Simulation summary

* Cu3Al4 (R3m), (11-20) surface, 5.5 Å film: r2SCAN meta-GGA (remark: doubtful: the cells may differ in a second way, such as a distortion that only some of them made, so their differences needn't come from the stated change) electron work function 4.28 eV
* MgZn3S4 (Pmm2): mTASK computed largest gap near EF 4.402 eV, computed electronic gap between occupied and empty levels 4.402 eV [measured: Zn0.75Mg0.25S (alloy, P63mc): band gap = 3.95 eV (film, 300 K, optical transmission)]
* Ge3Si5C6 (P1): HSE06 hybrid DFT density of electronic states g(E) within roughly 0.4 eV on either side of the Fermi level 0.090 states/eV per atom
* RuOsPO5 (C2/c): MACE-MPA-0 (machine-learned potential) volume per atom 11.5 A^3/atom
* PtCuSr3O6 (C2/c), Nb incorporated on the Pt sublattice (Nb(Pt)), 1-in-4 replacement: r2SCAN meta-GGA (remark: not the ground state; doubtful) energy of substitution -6.75 eV
* Zn2Zr3La2 (R3m): vdW-DF-cx computed electronic band gap 0.00 eV
* FrAsTeO6 (P312): HSE06 hybrid DFT computed largest gap near EF 4.584 eV, computed electronic gap between occupied and empty levels 4.584 eV
* GaLiI4 (I-4): HSE06 hybrid DFT unit-cell edge length a 6.716 Å, length of lattice vector c 11.43 Å
* Al2GaZnMg (I4mm), In incorporated on the Al sublattice (In(Al)), 1-in-10 replacement: AM05 density of electronic states g(E) within roughly 0.4 eV on either side of the Fermi level 0.241 states/eV per atom
* RuAg(11-20) (R-3m), 8.1 Å thick: GGA-PBEsol electron work function 4.43 eV
* tetragonal CsO2: r2SCAN meta-GGA unit-cell edge length a 4.371 Å, length of lattice vector c 7.251 Å [measured: a = 6.293 Å (tetragonal)]
* ReMn3Ca2O16 (Cm): r2SCAN+D3(BJ) electron effective mass 2.38 mₑ
* rock salt BaO, Si incorporated on the O sublattice (Si(O)), x_Si = 12.5%: r2SCAN+D3(BJ)-ATM net magnetic moment of the simulation cell (spin only) 2 Bohr magnetons, maximum local spin moment 1.094 Bohr magnetons
* Si6C5Ge (Pm), neutral Si vacancy (site 1 of 6), 24-atom cell, from the pure elements: SevenNet-l3i5 (machine-learned potential) energy of formation -0.10 eV
* Ga2Mg2Ca2Sr(11-20) (R-3m), 4.8 Å thick: BEEF-vdW density of electronic states g(E) within roughly 0.2 eV on either side of the Fermi level 0.831 states/eV per atom
* CSi7(100) (C2/m), 3.7 Å thick: MS-B86bl (remark: doubtful: it includes the strain energy of another functional's geometry) surface energy 0.42 J/m^2
* Ba3Al4 (Immm), (010) surface, 12.7 Å film: HSE06 hybrid DFT density of electronic states g(E) within roughly 0.2 eV on either side of the Fermi level 0.668 states/eV per atom
* Zr3RuRh2 (P-3m1), (10-10) surface, 4.0 Å film: r2SCAN meta-GGA density of electronic states g(E) within roughly 0.2 eV on either side of the Fermi level 0.809 states/eV per atom
* LaMg4Ba3(110) (P4/mmm), 14.6 Å thick: HSEsol density of electronic states g(E) within roughly 0.2 eV on either side of the Fermi level 0.918 states/eV per atom
* Ir2MnV (P4/mmm), neutral antisite Ir on the vanadium sublattice (Ir(V)), 32 atoms per supercell: r2SCAN+rVV10 (remark: doubtful) density of electronic states g(E) within roughly 0.4 eV on either side of the Fermi level 0.845 states/eV per atom, spin polarisation near the Fermi level -19.15 %, net magnetic moment of the simulation cell (spin only) 13.56 Bohr magnetons, maximum local spin moment 3.217 Bohr magnetons
* Y4ON (F222): DFT-LDA computed electronic band gap 0.00 eV
* Sn5AlMn6Zr (P-6m2), Pb incorporated on the Sn sublattice (Pb(Sn)) (site 3 of 4), 1-in-15 replacement: PBEsol+DMFT max. long-lived d moment (PM state) 2.287 Bohr magnetons, largest instantaneous d-shell moment m_inst 2.835 Bohr magnetons
* Bi2SO6(001) (C2/c), 7.8 Å thick: HSE06 hybrid DFT average nearest-neighbour interatomic distance 1.755 Å, extent of the slab's atomic coordinates along the surface normal 6.737 Å, closest atom–atom distance 1.456 Å
* cubic BaZrO3 (Pm-3m), Br substituting for O, 1 in 24: GGA-PBEsol computed largest gap near EF 3.050 eV, computed electronic gap between occupied and empty levels 0.000 eV [measured: undoped BaZrO3 (cubic perovskite, Pm-3m): band gap = 5.3 eV]
* Sn2PtS6, neutral S vacancy (next to 1 Pt and 2 Sn) in a sheet, 27-atom cell, from the pure elements: r2SCAN meta-GGA energy of formation 2.05 eV
* CuAlSTe (Cc): GGA-PBEsol volume per atom 22.0 A^3/atom
* BiIrBa2O6 (P-1): DFT-LDA (remark: doubtful: it includes the strain energy of another functional's geometry) ΔHf -2.16 eV per atom
* Au4RhSc5(110) (P4/mmm), 9.4 Å thick: PET-OMat-S (machine-learned potential) surface energy 1.09 J/m^2
* Pb7S2Te5 (P-1), Na incorporated on the Pb sublattice (Na(Pb)) (next to 6 Te), 1-in-14 replacement: r2SCAN meta-GGA computed largest gap near EF 1.081 eV, computed electronic gap between occupied and empty levels 0.000 eV
* Pb2CdSnTe4 (R3m), (11-20) surface, 8.9 Å film: HSE06 hybrid DFT average nearest-neighbour interatomic distance 2.949 Å, extent of the slab's atomic coordinates along the surface normal 7.558 Å, closest atom–atom distance 2.832 Å
* AgNi4Zr (F-43m), neutral Zr monovacancy (V(Zr)), 24-atom supercell, referenced to the pure elements: rVV10 energy of formation 4.79 eV
* ordered Mg0.5Zn0.5O (C222), neutral Zn monovacancy (V(Zn)) (site 1 of 2), 24 atoms per supercell: PBEsol+D3 computed electronic gap between occupied and empty levels 0.143 eV